First-principles data

Compound & Symmetry & Functional & Hill shear modulus [GPa] & E$_{Hill}$ [GPa] & measured \\
\hline
C$_{5}$HfTa$_{4}$ & No. 12 & PET-MAD-S 1.6 (machine-learned potential) & 144.1 & 362.2 & Ta0.8Hf0.2C (alloy, Fm-3m): Young's modulus 484 GPa (nanoindentation) \\